{"formula": "tetragonal CoPtSi2", "sg": "P4mm, No. 99", "xc": "PET-OMat-S (machine-learned potential)", "bulk modulus [GPa]": 191}
{"formula": "rocksalt titanium mononitride", "experiment": "bulk modulus 292 GPa", "xc": "GGA-PBE", "bulk modulus [GPa]": 277}
{"formula": "orthorhombic TiCrN", "sg": "Cmmm, No. 65", "xc": "PET-OMat-S (machine-learned potential)", "bulk modulus [GPa]": 205}
{"formula": "Ni", "sg": "Fm-3m", "experiment": "bulk modulus 186 GPa", "xc": "GGA-PBE", "bulk modulus [GPa]": 193}
{"formula": "orthorhombic RuCo3Cu2", "sg": "Pmmm, No. 47", "xc": "MACE-MPA-0 (machine-learned potential)", "bulk modulus [GPa]": 196}
{"formula": "orthorhombic Ga3SbAs2", "sg": "Imm2, No. 44", "xc": "GGA-PBEsol", "bulk modulus [GPa]": 62}
{"formula": "FeSi-type ruthenium monosilicide", "xc": "r²SCAN", "bulk modulus [GPa]": 222}
{"formula": "löllingite (iron diarsenide)", "xc": "GGA-PBEsol", "bulk modulus [GPa]": 160}
{"formula": "tetragonal ordered In0.125Al0.875", "sg": "P4/mmm, No. 123", "xc": "PET-OMAD-S (machine-learned potential)", "bulk modulus [GPa]": 73}
{"formula": "cubic Co3Au", "sg": "Pm-3m, No. 221", "xc": "AM05", "bulk modulus [GPa]": 199}
{"formula": "AuTlSe2", "sg": "I-4m2", "xc": "LDA", "remark": "doubtful: it relaxed to a cell whose proportions differ from the given one's by over 8%", "bulk modulus [GPa]": 51}
{"formula": "trigonal CuCo", "sg": "P-3m1, No. 164", "xc": "PET-OMat-S (machine-learned potential)", "bulk modulus [GPa]": 165}
{"formula": "B20 CoSi", "sg": "P213", "experiment": "bulk modulus 207 GPa", "xc": "GFN1-xTB (tight binding)", "bulk modulus [GPa]": 195}
{"formula": "LuVS4", "sg": "I41/amd", "xc": "PET-OMat-S+D3(BJ) (machine-learned potential)", "bulk modulus [GPa]": 67}
{"formula": "CdZn5S5Se", "sg": "P3m1", "xc": "PET-OMat-S (machine-learned potential)", "bulk modulus [GPa]": 63}
{"formula": "C15 TaV2", "sg": "Fd-3m", "experiment": "bulk modulus 194 GPa (C15, 298 K)", "xc": "GGA-PBE", "bulk modulus [GPa]": 197}
{"formula": "gray As", "sg": "R-3m", "experiment": "bulk modulus 63.1 GPa (298 K)", "xc": "r²SCAN+rVV10", "bulk modulus [GPa]": 44}
{"formula": "cubic NiAg3", "sg": "Pm-3m, No. 221", "xc": "GGA-PBEsol", "bulk modulus [GPa]": 137}
{"formula": "rhombohedral Na2SbNbO6", "sg": "R-3, No. 148", "xc": "SevenNet-l3i5+D3(BJ) (machine-learned potential)", "bulk modulus [GPa]": 145}
{"formula": "W2MoO9", "sg": "P-3m1", "xc": "PET-MAD-S 1.6 (machine-learned potential)", "bulk modulus [GPa]": 213}
{"formula": "tetragonal ordered Sn0.5Si0.5O2", "sg": "I41md, No. 109", "xc": "GGA-PBEsol", "bulk modulus [GPa]": 215}
{"formula": "orthorhombic TaSi", "sg": "Cmmm, No. 65", "xc": "GGA-PBE", "bulk modulus [GPa]": 179}
{"formula": "tetragonal InBN2", "sg": "P-4m2, No. 115", "xc": "revPBE", "bulk modulus [GPa]": 192}
{"formula": "SnSrHf2O6", "sg": "Pmm2", "xc": "MACE-MPA-0 (machine-learned potential)", "bulk modulus [GPa]": 138}